DFT results

* Mg2Pt4AlSi3 [No. 115]: r2SCAN unscreened free-electron (Drude) plasma energy 4.77 eV, minimum Drude plasma frequency over polarization directions 4.53 eV, ħω of the lowest plasmon 19.02 eV, −ε′/ε″ (633 nm) 0.35, solar energy absorption of an opaque layer 37 %, T_lum (film thickness 10 nm) 30 %
* TmRh2Si2 [No. 139]: r2SCAN unscreened free-electron (Drude) plasma energy 4.43 eV, minimum Drude plasma frequency over polarization directions 3.83 eV, ħω of the lowest plasmon 17.06 eV, −ε′/ε″ (633 nm) 0.17, solar energy absorption of an opaque layer 42 %, T_lum (film thickness 10 nm) 28 %
* Nb2B [I4/mcm]: r2SCAN ⟨q_Bader⟩(Nb) 0.71 e, ⟨q_Bader⟩(B) -1.42 e
* InSn2 [No. 139]: r2SCAN ρλ along the worst axis 8.56 ×10⁻¹⁶ Ω m²
* CsYbAlSe3 [No. 63]: r2SCAN+rVV10 4p-projected electron count per Se site in the occupied bands 4.7, occupied Se 4p band center relative to the Fermi level -4.23 eV
* Ba4SrIr3O12 [No. 12]: HSE06 calculated band-gap energy 0.58 eV
* LiTi2(PO4)3 [No. 167]: r2SCAN stiffness matrix element C11 240 GPa, stiffness matrix element C12 94.0 GPa, stiffness matrix element C13 48.5 GPa, stiffness matrix element C33 125 GPa, stiffness matrix element C44 53.5 GPa, stiffness matrix element C14 -8.1 GPa
* MgRh2B2 [I4/mmm]: r2SCAN (remark: metallic, and in good metals electrons carry most of the heat) κ_e (Wiedemann–Franz, 300 K) 51 W/(m K), B/G ratio 2.21, longitudinal sound velocity 6.75 km/s, transverse sound velocity 3.59 km/s, mean acoustic wave velocity 4.01 km/s, Debye characteristic temperature 527 K, theoretical minimum κ_L 1.5 W/(m K)
* MnF3 [C2/c]: r2SCAN+U 3d-projected electron count per Mn site in the occupied bands 4.7, mean energy of the filled manganese 3d states measured from the valence band edge -3.85 eV, 2p-projected electron count per F site in the occupied bands 5.6, mean energy of the filled fluorine 2p states measured from the valence band edge -4.04 eV
* K3Rh(C2O4)2Cl2·4H2O [No. 12]: HSE06 calculated band-gap energy 3.92 eV
* Hf4AlC2N [No. 194]: r2SCAN optical dielectric constant (real part, 633 nm) 7.6, imaginary part of the dielectric constant at a wavelength of 633 nm 19
* Ba3AgNb2O9 [C2/m]: r2SCAN conduction-band effective mass at 21° from [101] 1.1 m_e, b-axis electron effective mass 1.1 m_e
* InGa3O6 [P-1]: HSE06 calculated E_g^dir 3.78 eV, calculated SOC-corrected band gap 3.76 eV [expt.: In0.5Ga1.5O3 (alloy, monoclinic beta-Ga2O3 type (dominant), C2/m): band gap 4.55 eV (film)]
* BaAu6Sn4 [No. 174]: r2SCAN calculated band-gap energy 0.00 eV
* CoRh3Ga2 [No. 123]: r2SCAN ε″ (interband, 3 eV) 15, ε″ (interband, 5 eV) 5.7
* VMnRuGa [No. 99]: r2SCAN optical dielectric constant (real part, 633 nm) 15, imaginary part of the dielectric constant at a wavelength of 633 nm 31
* BaCaZnIn [F-43m]: r2SCAN wavelength of the reflectance dip 720 nm, reflectance at the dip 54 %
* Y2RhP [No. 38]: r2SCAN L* value 74, CIELAB a* (+ red, − green) 1, CIE b* 0.00, chroma C* 1
* Nb5Cr4Mn [No. 123]: r2SCAN ρλ along the worst axis 11.0 ×10⁻¹⁶ Ω m², degree of spin polarization of the current -23 %
* SrIrSn [C2/m]: r2SCAN ρλ along the worst axis 127 ×10⁻¹⁶ Ω m²
* SrZnOS [No. 29]: r2SCAN principal component of the electric field gradient at the sulfur site 4.76 ×10²¹ V/m², η_Q(S) 0.41, S NQCC (absolute value) 7.98 MHz, highest zero-field quadrupole resonance frequency of the S nuclei 4.10 MHz
* MgAu2F8 [No. 12]: r2SCAN+rVV10 mean Bader atomic volume of magnesium 4.7 Å^3, mean Bader atomic volume of gold 16.1 Å^3, mean Bader atomic volume of fluorine 13.8 Å^3
* YRuSi2 [No. 62]: r2SCAN orbital-resolved DOS at E_F for Y 4d (eV⁻¹ per Y atom) 0.41, orbital-resolved DOS at E_F for Ru 4d (eV⁻¹ per Ru atom) 0.70, orbital-resolved DOS at E_F for Si 3p (eV⁻¹ per Si atom) 0.20
* AsSCl [No. 14]: HSE06 calculated band-gap energy 2.97 eV